Calculated properties

According to PBE0@PBE, Li₂CN₂ (space group #139) has a calculated minimum direct energy gap of 5.598 eV.

According to PBEsol+D3(BJ), the (100) face of AuAsO₄ (space group #82) (film thickness 9.0 Å) has a calculated minimum direct energy gap of 1.533 eV.

According to r2SCAN-L, the (110) face of AlVO₄ (space group #63) (film thickness 13.6 Å) has a calculated minimum direct energy gap of 1.364 eV.

At the HSE06 level, the (001) surface of RhSbS (space group P213) (6.0 Å film) shows a calculated minimum direct energy gap of 0.891 eV.

At the HSE06 level, the (100) face of Cs₂PdHgCl₆ (space group #139) (film thickness 14.8 Å) shows a calculated minimum direct energy gap of 2.788 eV.

According to HSE06, SrMg2F6 (space group P-31m) has a calculated minimum direct energy gap of 9.462 eV.

At the PBEsol level, the (010) face of Rb₂HOBr (space group #11) (film thickness 4.4 Å) shows a calculated minimum direct energy gap of 3.246 eV.

According to LDA, the (100) face of GeSi₂ (space group #141) (d_slab = 7.8 Å, hydrogen termination) has a calculated minimum direct energy gap of 1.227 eV.

According to r2SCAN, a (010) film of Rb2NiS2 (about 11 Å thick (on the ordered crystal's own axes), with Te for the outermost S) (remark: doubtful: the gap is so narrow that the bands may be crossed or inverted) has a calculated minimum direct energy gap of 0.380 eV.

According to r2SCAN, the (101̄0) face of Ca₂PbBr₆ (space group #162) (film thickness 6.3 Å) has a calculated minimum direct energy gap of 3.993 eV.

According to HSE06+D3, a free-standing 2D crystal of ScClI₂ (space group #12) (2 monolayers) has a calculated minimum direct energy gap of 3.433 eV.

At the r2SCAN level, Rb₂KOCl (space group #63) shows a calculated minimum direct energy gap of 1.675 eV.

According to r2SCAN, the (112̄0) face of MgCd₃S₃Se (space group #156) (film thickness 6.2 Å) has a calculated minimum direct energy gap of 2.553 eV.

At the HSE06+D3(BJ) level, BaBi₂F₁₂ (space group #2) shows a calculated minimum direct energy gap of 4.888 eV.

According to r2SCAN+rVV10, a free-standing 2D crystal of ordered HfS₁.₅Se₀.₅ (space group #11) (2 monolayers) has a calculated minimum direct energy gap of 1.258 eV.

At the HSE06 level, BaGaAlTe₄ (space group #125) shows a calculated minimum direct energy gap of 1.762 eV.

According to HSE06, the (100) face of GaAlNAs (space group #31) (film thickness 6.9 Å) has a calculated minimum direct energy gap of 2.299 eV.

According to PBEsol, the (010) surface of In2Ga2STe5 (space group Cm) (6.2 Å film) (remark: doubtful: the cells may differ in a second way, such as a distortion that only some of them made, so their differences needn't come from the stated change) has a calculated minimum direct energy gap of 1.027 eV.

According to HSEsol, the (010) face of In₃Al₂P₃Sb₂ (space group #8) (film thickness 8.4 Å) has a calculated minimum direct energy gap of 1.882 eV.

According to HSE06, the (100) surface of BaAgSF (space group P4/nmm) (16.8 Å film) has a calculated minimum direct energy gap of 2.371 eV.

At the r2SCAN level, IrPTe (space group #198) shows a calculated minimum direct energy gap of 1.812 eV.

According to BEEF-vdW, a free-standing 2D crystal of Hf₄ZrS₈Te₂ (space group #12) (1 monolayer) has a calculated minimum direct energy gap of 0.217 eV.

According to HSE06, the (110) surface of InGeI3 (space group Cmcm) (16.5 Å film) (remark: doubtful: the cells may differ in a second way, such as a distortion that only some of them made, so their differences needn't come from the stated change) has a calculated minimum direct energy gap of 2.484 eV.

In the lab, bulk PbSe0.5Te0.5 (alloy, Fm-3m) shows a band gap of 0.3 eV (300 K, optical gap). At the HSE06 level, the (100) face of ordered PbSe₀.₅Te₀.₅ (space group #31) (film thickness 11.1 Å) (remark: doubtful: the cells may differ in a second way, such as a distortion that only some of them made, so their differences needn't come from the stated change) shows a calculated minimum direct energy gap of 1.229 eV.

At the PBEsol level, the (100) face of ordered MgS₀.₈Se₀.₂ (space group #139) (film thickness 5.6 Å) (remark: doubtful: the gap is so narrow that the bands may be crossed or inverted) shows a calculated minimum direct energy gap of 0.026 eV.

At the HISS level, a free-standing 2D crystal of MgGa₂Te₄ (space group #166) (1 monolayer) shows a calculated minimum direct energy gap of 1.224 eV.

At the r2SCAN level, the (112̄0) face of Cd₂Hg₂STe₃ (space group #160) (film thickness 6.7 Å) shows a calculated minimum direct energy gap of 1.264 eV.

At the LDA level, a free-standing 2D crystal of LuSbI₆ (space group #5) (2 monolayers) shows a calculated minimum direct energy gap of 2.594 eV.

At the PBEsol level, BaSr₂Sc₂O₆ (space group #139) shows a calculated minimum direct energy gap of 2.031 eV.

At the HSE06 level, the (100) face of ordered Si₁.₅Ge₀.₅C (space group #31) (film thickness 9.3 Å) shows a calculated minimum direct energy gap of 0.964 eV.

At the LDA level, SrCaTi₂O₆ (space group #121) shows a calculated minimum direct energy gap of 2.079 eV.

According to HSE06+D3, a sheet of SrHI (space group P4/nmm) (2 layers) has a calculated minimum direct energy gap of 4.763 eV.